Computed values

Crystal; Space group; System; Functional; Remark; Atomic volume [Å³ per atom]; lab value
hexagonal ZnSe; -; -; DFT-PBE; -; 24; volume = 22.39 Å³/atom (diffraction)
VMo₃P₄; Pmm2; -; PET-MAD-S 1.6 (machine-learned potential); -; 14; -
Gd₂SSe₂; P6̄m2; -; MACE-MPA-0 (machine-learned potential); -; 31; -
rock-salt SrO; Fm-3m; -; DFT-PBEsol; -; 17; volume = 14.99 Å³/atom (diffraction)
CoPt; Pm3̄m; -; RPBE; -; 14; CoPt (P4/mmm): volume = 13.34 Å³/atom (diffraction)
ordered GeS₀.₂Se₀.₂Te₀.₆; Cm; -; DFT (LDA); -; 24; -
CaMg₂Sb₂; P3̄m1; (0001) plane strained biaxially by +0.75%; MS2; -; 29; unstrained CaMg2Sb2 (P-3m1): volume = 28.51 Å³/atom (diffraction)
Mo; Im-3m; -; DFT (LDA); -; 15; volume = 15.57 Å³/atom (diffraction)
CdFeTe₂; P4̄m2; (001) plane strained biaxially by +2%; MACE-MPA-0 (machine-learned potential); -; 33; -
tetragonal perovskite BaTiO₃; -; (100) plane strained biaxially by +0.75%; DFT-PBEsol; -; 13; unstrained BaTiO3 (P4mm): volume = 12.85 Å³/atom (diffraction)
ordered PtGe₀.₂₅Si₀.₇₅; Pm; (010) plane strained biaxially by -0.5%; PET-OMat-S (machine-learned potential); -; 16; -
VWN2; Pmm2; -1.6% uniaxial strain along [001]; PET-OMat-S (machine-learned potential); -; 9; -
GeZrO₄; P2₁/m; +2% [010] uniaxial strain; rigid-ion Morse (force field); doubtful: it relaxed to a cell whose proportions differ from the given one's by over 8%; 12; unstrained GeZrO4 (I41/a): volume = 10.41 Å³/atom (diffraction)
Ag₂PbO₂; C2/c; -; MACE-MPA-0 (machine-learned potential); -; 19; volume = 17.30 Å³/atom (diffraction)
LaAgO3; Pm-3m; -; rSCAN; -; 13; -
AlN; F-43m; -; PET-OMat-S (machine-learned potential); -; 11; AlN (P63mc): volume = 10.43 Å³/atom (diffraction)